Computed values

r2SCAN+rVV10 gives AsS (P212121) a B/G of 1.79, a v_l of 2.24 km/s, a shear wave velocity of 1.27 km/s, a Debye velocity of 1.41 km/s, a Θ_D of 139 K and a κ_ph,min of 0.29 W/m·K.
DFT-r2SCAN gives the Mn-Fe-Co compound Mn5FeCo6 (Cmmm) (remark: metallic, and in good metals electrons carry most of the heat) a B/G of 1.81, a v_l of 6.61 km/s, a shear wave velocity of 3.73 km/s, a Debye velocity of 4.15 km/s, a Θ_D of 548 K and a κ_ph,min of 1.5 W/m·K.
DFT-r2SCAN gives AgMnOTe (P4/nmm) (remark: metallic, and in good metals electrons carry most of the heat) a B/G of 2.94, a v_l of 3.91 km/s, a shear wave velocity of 1.89 km/s, a Debye velocity of 2.13 km/s, a Θ_D of 234 K and a κ_ph,min of 0.58 W/m·K.
DFT-r2SCAN gives the manganese aluminum boride Mn3AlB4 (Pmmm) (remark: metallic, and in good metals electrons carry most of the heat) a B/G of 1.06, a v_l of 7.91 km/s, a shear wave velocity of 5.10 km/s, a Debye velocity of 5.60 km/s, a Θ_D of 804 K and a κ_ph,min of 2.3 W/m·K.
DFT-r2SCAN gives the Hf-Ir-Zn-Sn compound HfIr4Zn2Sn (P4/mmm) (remark: metallic, and in good metals electrons carry most of the heat) a B/G of 3.01, a v_l of 4.48 km/s, a shear wave velocity of 2.15 km/s, a Debye velocity of 2.42 km/s, a Θ_D of 290 K and a κ_ph,min of 0.79 W/m·K.
DFT-r2SCAN predicts that GdCu3(OH)6Cl3 (P-3m1) has a B/G of 2.31, a v_l of 4.98 km/s, a shear wave velocity of 2.61 km/s, a Debye velocity of 2.92 km/s, a Θ_D of 381 K and a κ_ph,min of 1.1 W/m·K.
DFT-r2SCAN predicts that VMn2Co5 (I4/mmm) (remark: metallic, and in good metals electrons carry most of the heat) has a B/G of 1.57, a v_l of 6.19 km/s, a shear wave velocity of 3.63 km/s, a Debye velocity of 4.03 km/s, a Θ_D of 527 K and a κ_ph,min of 1.4 W/m·K.
r2SCAN+rVV10 predicts that GeSbTe3 (R-3) has a B/G of 1.74, a v_l of 2.76 km/s, a shear wave velocity of 1.58 km/s, a Debye velocity of 1.75 km/s, a Θ_D of 163 K and a κ_ph,min of 0.32 W/m·K.
DFT-r2SCAN gives the Y-In-Al compound Y6In2Al (P-62m) (remark: metallic, and in good metals electrons carry most of the heat) a B/G of 2.15, a v_l of 4.17 km/s, a shear wave velocity of 2.24 km/s, a Debye velocity of 2.50 km/s, a Θ_D of 242 K and a κ_ph,min of 0.51 W/m·K.
In the lab, LiRhGa2 (Fm-3m) shows a Debye temperature of 320 K (polycrystal, calorimetric, T³ term of the low-temperature heat capacity). DFT-r2SCAN gives the Li-Rh-Ga compound LiRhGa2 (Fm-3m) (remark: metallic, and in good metals electrons carry most of the heat) a B/G of 3.06, a v_l of 4.86 km/s, a shear wave velocity of 2.32 km/s, a Debye velocity of 2.61 km/s, a Θ_D of 326 K and a κ_ph,min of 0.93 W/m·K.
DFT-r2SCAN gives the Mo-Ni-Zn compound MoNi9Zn2 (P4/mmm) (remark: metallic, and in good metals electrons carry most of the heat) a B/G of 2.13, a v_l of 6.06 km/s, a shear wave velocity of 3.26 km/s, a Debye velocity of 3.64 km/s, a Θ_D of 484 K and a κ_ph,min of 1.4 W/m·K.
DFT-r2SCAN gives Cu2SiSe3 (Imm2) a B/G of 2.37, a v_l of 4.63 km/s, a shear wave velocity of 2.40 km/s, a Debye velocity of 2.69 km/s, a Θ_D of 292 K and a κ_ph,min of 0.70 W/m·K.